First-principles data

CaLa2CoBi (P4/mmm), neutral La vacancy, 30-atom cell, from the pure elements
functional: r2SCAN+rVV10
defect formation energy: 1.86 eV

ZnTeO3 (Pnma)
functional: r2SCAN
shear modulus (Hill average): 45.96 GPa
Young's modulus (Hill average): 116.1 GPa
Poisson's ratio (Hill average): 0.264
longitudinal speed of sound in a polycrystal: 4.680 km/s
transverse speed of sound in a polycrystal: 2.652 km/s
elastic Debye temperature: 380.9 K

SrMgZnGa2(100) slab (I-4m2, No. 119), 6.5 Å film
functional: HSE06
density of states within about 0.2 eV of the Fermi level: 0.490 states/eV per atom

hexagonal WSi2 (P6222), Al substituting for Si, 1 in 18
functional: rev-vdW-DF2
remark: doubtful: it includes the strain energy of another functional's geometry
substitution energy: -0.44 eV

Ca2Ir2GaAl (C2/c, No. 15), Ir-site Ru, 1 in 8
functional: HSE06
substitution energy: 1.21 eV

Hf6CN5 (Cmmm, No. 65)
functional: PBEsol
energy of formation: -1.76 eV per atom

Al5As3Sb2(11-20) slab (R3m, No. 160), 8.3 Å film
functional: PBEsol
surface energy: 0.65 J/m²

HfZrAu2 (P4mm), neutral O interstitial, 32-atom cell, from the pure elements
functional: WC
remark: doubtful: it includes the strain energy of another functional's geometry
defect formation energy: -5.33 eV

FeCo2Pt (P4mm, No. 99), neutral C interstitial, 32-atom cell, from the pure elements
functional: r2SCAN
remark: doubtful: it includes the strain energy of another functional's geometry
defect formation energy: 1.68 eV

NaYCo4O8 (F-43m, No. 216), Co-site Mn, 1 in 8
functional: HSE06
remark: doubtful
computed widest gap near the Fermi level: 1.944 eV

B2 CoGa (Pm-3m), Hf substituting for Co, 1 in 16
functional: PBEsol
density of states within about 0.4 eV of the Fermi level: 0.574 states/eV per atom
spin polarisation near the Fermi level: 11.42 %
net spin moment of the cell: 4.04 μB
largest spin moment on one atom: 0.480 μB

Sc4PdZnAl2 (R-3m, No. 166), neutral Zn vacancy, 32-atom cell
functional: r2SCAN
mean outward shift of the defect site's first shell of neighbours: -0.064 Å
largest shift of a host atom: 0.067 Å

InAlSe2 (C2/c, No. 15)
functional: MACE-MPA-0 (machine-learned potential)
remark: without LO-TO splitting
top optical phonon: 381 cm⁻¹

CaYSn2 (P4/mmm, No. 123), Sn-site As, 1 in 16
functional: r2SCAN+D3(BJ)-ATM+SOC
remark: doubtful: it includes the strain energy of another functional's geometry
substitution energy: -0.52 eV

Ca3SiO (Imma), Pt substituting for Ca (11-fold site), 1 in 18
functional: r2SCAN
computed widest gap near the Fermi level: 0.363 eV
computed gap between filled and empty levels: 0.000 eV
measured: undoped Ca3SiO (Imma): band gap = 0.87 eV (powder, diffuse reflectance)

CrB-type ScSi (Cmcm, No. 63), Sc-site Bi, 25% Bi
functional: optB88-vdW
density of states within about 0.4 eV of the Fermi level: 0.526 states/eV per atom

MgYNi2Si2(11-20) slab (P-3m1, No. 164), 6.0 Å film
functional: LDA
remark: doubtful: it includes the strain energy of another functional's geometry
surface energy: 1.74 J/m²

WMo2VSe8 (P3m1, No. 156), neutral Se vacancy (site 5 of 8), 36-atom cell
functional: rVV10
density of states within about 0.4 eV of the Fermi level: 0.217 states/eV per atom
spin polarisation near the Fermi level: -20.94 %
net spin moment of the cell: 2.767 μB
largest spin moment on one atom: 0.914 μB

Co2Ni2GeSi3 (Pm), Ir substituting for Co (10-fold site), 1 in 8
functional: PBEsol
density of states within about 0.4 eV of the Fermi level: 0.359 states/eV per atom

AlIn3Cu2 (Fmm2, No. 42)
functional: LDA
remark: doubtful: it includes the strain energy of another functional's geometry
energy of mixing from Al2Cu and In2Cu in the I4/mcm structure: 46.14 meV/atom

Cr4Ni(001) slab (Fmmm, No. 69), 9.9 Å film
functional: N12
work function: 4.46 eV

C15 TaCr2, Ta-site Pt, 1 in 8
functional: HSE06
substitution energy: -0.13 eV

PbCuF4 (C2/m)
functional: PBEsol
volume: 15.2 Å³ per atom

Cu2AlGaSe2Te2 (C2, No. 5)
functional: MGGAC
hole mass (harmonic mean over directions): 0.448 m_e

CdInSbSe (R3m, No. 160)
functional: LAK
computed band gap: 0.33 eV

Cu4ZnCdGe2S2Se6 (Cm, No. 8)
functional: MACE-MPA-0+D3(BJ) (machine-learned potential)
bulk modulus: 68 GPa

FeAs, (001)-oriented film, about 9 Å thick, with Sb for the outermost As
functional: PBEsol
density of states within about 0.2 eV of the Fermi level: 0.830 states/eV per atom
spin polarisation near the Fermi level: -39.29 %
largest spin moment on one atom: 1.995 μB

HfMnIr2(110) slab (Fm-3m, No. 225), 4.4 Å film
functional: HSE06
computed band gap: 0.00 eV

Sc3In2GaN6 (Pm, No. 6), Sc-site Cd (site 3 of 3), 1 in 12
functional: r2SCAN
remark: doubtful: the moment doesn't fit the electron count, so bands are partly filled on this k-mesh
net spin moment of the cell: 0.877 μB
largest spin moment on one atom: 0.143 μB

WMo2VTe8 (Pmm2, No. 25), Te-site I (site 3 of 4), 1 in 16
functional: BEEF-vdW
density of states within about 0.4 eV of the Fermi level: 0.287 states/eV per atom
spin polarisation near the Fermi level: -14.42 %
net spin moment of the cell: 0.805 μB
largest spin moment on one atom: 0.715 μB

AuSbS2 (P-1, No. 2), neutral S vacancy (3-fold site), 32-atom cell, from the pure elements
functional: r2SCAN
remark: doubtful: it includes the strain energy of another functional's geometry
defect formation energy: 1.60 eV

Al3NP2 (Imm2, No. 44), N-site O, 1 in 9
functional: HSE06
computed widest gap near the Fermi level: 1.075 eV
computed gap between filled and empty levels: 0.000 eV